According to r2SCAN+U and HSE06, CoFeF6 (P-1) has a static dielectric constant ε0 of 8.7.

At the r2SCAN+U and HSE06 level, Mg₂VWO₆ (P1, No. 1) shows a static dielectric constant ε0 of 17.9.

According to r2SCAN meta-GGA, SrGa2As2 (P2/m) has a static dielectric constant ε0 of 17.4.

At the r2SCAN meta-GGA level, NbO₂F (Cc, No. 9) shows a static dielectric constant ε0 of 49.8. In experiments on NbO2F (alloy, Pm-3m), the static permittivity is 80 (film, impedance analyser).

According to r2SCAN+U and HSE06, CaMgNiF6 (P-31c) has a static dielectric constant ε0 of 5.6.

According to r2SCAN and r2SCAN+rVV10, C₁₂H₁₆AgBF₄N₄O₂ (P-4, No. 81) has a static dielectric constant ε0 of 3.9.

According to r2SCAN and r2SCAN+rVV10, KZnSb (P6₃/mmc, No. 194) has a static dielectric constant ε0 of 12.4.

At the r2SCAN meta-GGA level, LiZnSb (F-43m) shows a static dielectric constant ε0 of 18.2.

According to r2SCAN meta-GGA, YSiS₃ (P2₁/c, No. 14) has a static dielectric constant ε0 of 15.6.

According to r2SCAN and HSE06, Ba₂LaRuO₆ (R-3, No. 148) has a static dielectric constant ε0 of 28.6.

At the r2SCAN and PBEsol+U level, Sr₃Ag₂Fe₂O₅Se₂ (I4/mmm, No. 139) shows a static dielectric constant ε0 of 28.3.

According to r2SCAN meta-GGA, Na₅Sm₄Si₄O₁₆F (I-4, No. 82) has a static dielectric constant ε0 of 11.8.

At the r2SCAN meta-GGA level, Na₃B₃O₄(OH)₄ (Cc, No. 9) shows a static dielectric constant ε0 of 6.7.

According to r2SCAN and r2SCAN+rVV10, Sr₂ZnBiP (P2₁/m, No. 11) has a static dielectric constant ε0 of 17.3.

At the r2SCAN meta-GGA level, CaPdF₆ (R-3, No. 148) shows a static dielectric constant ε0 of 5.2.

According to r2SCAN and r2SCAN+rVV10, RbSH (P2₁/m, No. 11) has a static dielectric constant ε0 of 5.5.

At the r2SCAN and HSE06 level, Gd2ZrO5 (Cmcm) shows a static dielectric constant ε0 of 12.9.

At the r2SCAN meta-GGA level, Ta₂FePtSn₂ (I-42d, No. 122) shows a static dielectric constant ε0 of 31.0.

At the r2SCAN meta-GGA level, cubic SnO₂ (Pa-3, No. 205) shows a static dielectric constant ε0 of 20.8. When SnO2 (P42/mnm) is measured, the static permittivity is 9 (ceramic).

At the r2SCAN meta-GGA level, RbBi(SCN)4 (P21212) shows a static dielectric constant ε0 of 13.2.

According to r2SCAN meta-GGA, BaZnAlF₇ (P2₁/c, No. 14) has a static dielectric constant ε0 of 8.5.

At the r2SCAN+U and HSE06 level, NiSnTeO₆ (P-31c, No. 163) shows a static dielectric constant ε0 of 11.2.

At the r2SCAN meta-GGA level, CsB3O5 (P212121) shows a static dielectric constant ε0 of 5.8.

At the r2SCAN+U and HSE06 level, CaFe₂Ti₂(PO₄)₆ (R3, No. 146) shows a static dielectric constant ε0 of 20.9.

According to r2SCAN meta-GGA, TiV2O7 (Pa-3) has a static dielectric constant ε0 of 44.6.

According to r2SCAN meta-GGA, Hf₂ZrGeO₈ (I-42m, No. 121) has a static dielectric constant ε0 of 23.3.

According to r2SCAN and HSE06, LaScIrO6 (P-31c) has a static dielectric constant ε0 of 24.7.

At the r2SCAN and r2SCAN+rVV10 level, RbCu₂I₃ (Cmcm, No. 63) shows a static dielectric constant ε0 of 8.0.

According to r2SCAN+rVV10 and PBEsol+U, MnZrSe₃ (P2₁/m, No. 11) has a static dielectric constant ε0 of 39.8.

According to r2SCAN meta-GGA, CaSiN₂ (I-42d, No. 122) has a static dielectric constant ε0 of 14.4.

According to r2SCAN meta-GGA, Sr₃Sn₂O₇ (I4/mmm, No. 139) has a static dielectric constant ε0 of 25.3.

At the r2SCAN+U and HSE06 level, MgFeF₄ (Cmmm, No. 65) shows a static dielectric constant ε0 of 6.0.